{"compound": "WReO₆", "space_group": "P4/mmm", "method": "PET-MAD-S 1.6 (machine-learned potential)", "atomic volume [Å3/atom]": 13.4}
{"compound": "W2MoS6", "space_group": "P3m1", "system": "-3% biaxial strain in the (0001) plane", "method": "PET-MAD-S 1.6+D3(BJ) (machine-learned potential)", "energy difference ΔE with respect to the unstrained lattice [meV per atom]": 32.22, "average in-plane stress (tensile positive) [GPa]": -9.719}
{"compound": "ZrWSe4", "space_group": "Pc", "method": "GFN1-xTB (tight binding)", "remark": "doubtful: it relaxed to a cell whose proportions differ from the given one's by over 8%", "K_0 [GPa]": 50}
{"compound": "AgAu₂", "space_group": "Immm", "system": "biaxially strained by -1.5% in the (001) plane", "method": "EAM (force field)", "atomic volume [Å3/atom]": 16.6}
{"compound": "α-Si₃N₄", "system": "biaxially strained by +0.5% in the (0001) plane", "method": "DFT (PBE)", "lattice strain Δd/d_0 of the (0001) planes [%]": -0.271}
{"compound": "NaI", "space_group": "Fm-3m", "method": "r2SCAN meta-GGA", "atomic volume [Å3/atom]": 33.5, "lab value": "volume 33.90 Å³/atom (diffraction)"}
{"compound": "Cs2PtC2", "space_group": "P-3m1", "system": "+4.5% uniaxial strain along [0001]", "method": "PET-OMat-S (machine-learned potential)", "energy difference ΔE with respect to the unstrained lattice [meV per atom]": 44.33, "uniaxial stress σ (positive in tension) [GPa]": 9.700}
{"compound": "ordered BaSe₀.₅S₀.₅", "space_group": "P4/mmm", "method": "rev-vdW-DF2", "atomic volume [Å3/atom]": 34.4}